With r2SCAN, we obtain for Cu3Au-type Ni₃Sn a mean atomic volume of 12.6 Å³/atom. Experimentally, it has a volume of 13.03 Å³/atom (diffraction).
With BEEF-vdW, we obtain for IrPtRh4Ni2Al8 in Imm2 (-3% uniaxial strain along [001]) a D(E) averaged from about 0.4 eV below to about 0.4 eV above EF of 0.436 states/eV per atom.
With N12, we obtain for Cs₂Ru₄As₃P in Amm2, orthorhombic a mean atomic volume of 23.5 Å³/atom.
With PBEsol, we obtain for TiCuFeAl intermetallic in F4̄3m, cubic a D(E) averaged from about 0.2 eV below to about 0.2 eV above EF of 0.784 states/eV per atom, a ⟨vF⟩ of 3.233 10⁵ m/s, a polycrystalline shear modulus in the Voigt-Reuss-Hill approximation of 68.45 GPa, an E_Hill of 181.6 GPa, a stiffness matrix element C11 of 224.4 GPa and a stiffness matrix element C12 of 150.0 GPa.